First-principles data

* MoTcFeB2 [Cmmm], transition: Néel: PBE linear response Curie-Weiss temperature from linear response 8 K, magnon band width W_mag (linear-response method) 128 meV, spin-wave speed c from linear-response exchange parameters 32.1 km s⁻¹
* Al2PdRh [P4/mmm, No. 123]: r2SCAN meta-GGA atomic volume 13.7 Å³ per atom
* ThPbF6 [Pmma, No. 51]: r2SCAN+rVV10 atomic volume 13.7 Å³ per atom
* TiBO3 [C2/c, No. 15]: r2SCAN+U+rVV10 theoretical band gap 1.82 eV
* β-GaCuO2: r2SCAN meta-GGA atomic volume 11.9 Å³ per atom [experimental value: volume = 11.90 Å³/atom (293 K, diffraction)]
* Ba2UVO6 [Fm-3m]: r2SCAN meta-GGA maximum local moment m_max 1.46 μB, saturation magnetization 0.00 T
* Pb2CaTeO6 [P21/c, No. 14]: DD-r2SCANH with spin-orbit coupling theoretical band gap 4.50 eV
* Sn2TlCs2 [C2/c, No. 15]: GGA-PBE theoretical density 4.51 g/cm^3, energy relative to competing phases 21 meV atom⁻¹, cohesive energy Ec 2.20 eV per atom
* FeMnLiO3 [C2221, No. 20]: r2SCAN meta-GGA atomic volume 11.5 Å³ per atom
* MgCd3 [R-3m]: r2SCAN meta-GGA theoretical density 6.91 g/cm^3, energy relative to competing phases 39 meV atom⁻¹, cohesive energy Ec 1.25 eV per atom, total density of states (TDOS) at EF 0.33 per eV per atom
* AlPd6Ge2 [P-62m, No. 189]: GGA-PBE theoretical density 9.75 g/cm^3, cohesive energy Ec 4.29 eV per atom, total density of states (TDOS) at EF 0.35 per eV per atom
* CaPa2As4 [I-42d]: HSE06 hybrid DFT theoretical band gap 0.73 eV
* Cs2ZrP2O8 [P-3m1, No. 164]: r2SCAN meta-GGA magnetic moment 0.00 μB/atom
* ArSi3O6 [R-3m, No. 166]: r2SCAN meta-GGA atomic volume 15.3 Å³ per atom
* Pd3Se5Cl [P31m, No. 157]: r2SCAN+rVV10 theoretical density 6.84 g/cm^3, energy relative to competing phases 41 meV atom⁻¹, cohesive energy Ec 3.49 eV per atom, total density of states (TDOS) at EF 0.45 per eV per atom
* CsBaMg3P3 [P4/nmm]: LAK atomic volume 26.2 Å³ per atom
* MnAgCs2F6 [I4/mmm, No. 139]: r2SCAN+U theoretical density 5.16 g/cm^3, energy relative to competing phases 10 meV atom⁻¹
* ordered ZrI1.25Br0.75 [Pm, No. 6]: HSEsol magnetic moment 0.00 μB/atom
* Li3NiCu5Ge3 [P3m1]: r2SCAN meta-GGA theoretical density 7.00 g/cm^3, energy relative to competing phases 27 meV atom⁻¹, cohesive energy Ec 3.56 eV per atom, total density of states (TDOS) at EF 0.26 per eV per atom
* PdCoCsF5 [Imma, No. 74]: r2SCAN+rVV10 maximum local moment m_max 2.61 μB, saturation magnetization 0.28 T, min(E_non-FM) − EFM 9 meV per magnetic atom
* B2O2NH [Cc, No. 9]: HSE06 hybrid DFT atomic volume 11.0 Å³ per atom
* Bi2LuO4I [P4/mmm, No. 123]: DD-RSH-CAM with spin-orbit coupling theoretical band gap 2.32 eV
* Cr2MnKTe3 [P21/m, No. 11]: GGA-PBE maximum local moment m_max 1.55 μB, saturation magnetization 0.00 T, min(E_non-FM) − EFM -32.9 meV per magnetic atom
* AlCeSi [I41md, No. 109]: GGA-PBE atomic volume 21.5 Å³ per atom
* NaGe2MoO6 [P-1, No. 2]: r2SCAN meta-GGA maximum local moment m_max 1.27 μB, saturation magnetization 0.00 T, min(E_non-FM) − EFM -175 meV per magnetic atom
* Na2Te2O7 [Imma, No. 74]: G0W0 with spin-orbit coupling theoretical band gap 3.47 eV
* Rb2LiAlF6 [P-3m1]: HSE06 hybrid DFT formation energy -3.31 eV per atom
* alpha-CaB2H8 [Fddd, No. 70]: DD-r2SCANH DD-r²SCANH direct–fundamental gap difference Eg,dir − Eg 0.00 eV
* Ni3K2S4 [Fddd, No. 70]: GGA-PBE formation energy -0.74 eV per atom
* Mg2LaSr [Fm-3m, No. 225]: GGA-PBE theoretical density 3.38 g/cm^3, energy relative to competing phases 44 meV atom⁻¹, cohesive energy Ec 2.27 eV per atom, total density of states (TDOS) at EF 1.05 per eV per atom
* TaAc2LiO6 [P21/c, No. 14]: GGA-PBEsol magnetic moment 0.00 μB/atom
* NaTlBi2 [P4/mmm]: r2SCAN+rVV10 theoretical band gap 0.00 eV